DFT results

r2SCAN predicts that alpha-NiS has a frequency of the lowest Γ-point optical mode (negative values denote imaginary frequencies) of 99.71 cm⁻¹.
r2SCAN+D3(BJ) predicts that CaAg2SiSe4 [I222] has a mh* (harmonic average over directions) of 0.319 m0.
SevenNet-0 (machine-learned potential) gives TaZrVN3 [P-6] an E_f of -1.01 eV atom⁻¹.
r2SCAN gives CdZn3Te4 [Pm] an E_f of -0.55 eV atom⁻¹.
r2SCAN+D3(BJ)-ATM gives YIrRh2C [P4/mmm] a volume of 14.4 A^3/atom.
r2SCAN gives BaGe2Si2 [P-3m1] a volume of 24.5 A^3/atom.
PET-OMAD-S+D3(BJ) (machine-learned potential) predicts that InGaAlN3 [Cm] has a volume of 12.1 A^3/atom.
vdW-DF-cx predicts that Al4P2AsSb [Amm2] has a mh* (harmonic average over directions) of 0.266 m0.
As measured, Cu2SiS3 (Cc) has a band gap of 2.56 eV (powder). MS2 predicts that Cu2SiS3 [Imm2] has a calculated Eg^dir of 0.514 eV.
HSE06+D3 gives F [I4/m] a frequency of the lowest Γ-point optical mode (negative values denote imaginary frequencies) of -44.04 cm⁻¹.
LDA+SOC gives BaSr3O4 [Pm-3m] (biaxial ε∥ = +1%, (001) plane) a frequency of the lowest Γ-point optical mode (negative values denote imaginary frequencies) of 53.42 cm⁻¹.
LMBJ gives LuSbO4 [Cmmm] an electron effective mass of 0.39 m0.
PBEsol gives Cu2HgO3 [R-3m] a volume of 11.3 A^3/atom.
PBEsol predicts that Ge3Si2C [P3m1] (biaxial ε∥ = -0.5%, (10-10) plane) has a volume of 18.0 A^3/atom.
PBEsol predicts that Cs3RbN6Cl2 [P4] has a total (electronic + ionic) dielectric constant of 8.0.
PBEsol gives Li3BrICl [Cc] an electron effective mass of 0.40 m0.